Simulation summary

| Formula | Symmetry | System | Method | Result | experiment |
|---|---|---|---|---|---|
| Al2WO6 | Pbcn | - | HSE06 | calculated smallest valence-to-conduction band separation at the same k-point 4.07 eV; calculated band gap including spin-orbit coupling 3.97 eV | - |
| Nb4VNi4P4 (niobium vanadium nickel phosphide) | No. 87 | - | r2SCAN | ρ_calc 7.70 g/cm3; decomposition energy ΔEd (compound minus competing phases) -17 meV/atom; E_coh per atom 5.73 eV atom⁻¹; electronic density of states at the Fermi level N(EF) 0.45 per eV per atom | - |
| YBi2O4Br | No. 123 | - | r2SCAN | Fröhlich coupling constant for electrons 1.41; large-polaron binding energy Ep (electrons) 62.7 meV; Fröhlich polaron mass for electrons 0.344 mₑ; Fröhlich αh 2.77; large hole polaron binding energy 128.0 meV; high-frequency dielectric constant ε∞ used in the polaron model 5.35 | - |
| intermetallic Co8Pd | No. 139 | - | r2SCAN | maximum local magnetic moment 2.00 Bohr magnetons; magnetization 1.75 T; magnitude of the spin polarisation of the Fermi-level density of states 58 %; energy change from FM to the most stable non-FM ordering 222 meV per magnetic atom | - |
| TmAgSi (thulium silver silicide) | No. 189 | - | r2SCAN | modulus of rigidity 64 GPa; Young's modulus of elasticity 158 GPa | - |
| WSeS | P-3m1 | start: r²SCAN | G0W0 from r2SCAN | minimum direct G0W0 band gap (r2SCAN starting point) 2.06 eV; difference between the direct and fundamental band gaps (G0W0 from r2SCAN) 0.68 eV | WSeS (alloy, P63/mmc): optical gap = 1.77 eV (1 layer, micro-photoluminescence peak) |
| Tl2BiSbTe4 | No. 10 | (10-1) surface plane | r2SCAN+rVV10 | surface formation energy 0.3 J/m² | - |
| TaBeB (tantalum beryllium boride) | No. 194 | (10-13) surface plane | r2SCAN | workfunction 4.4 eV | - |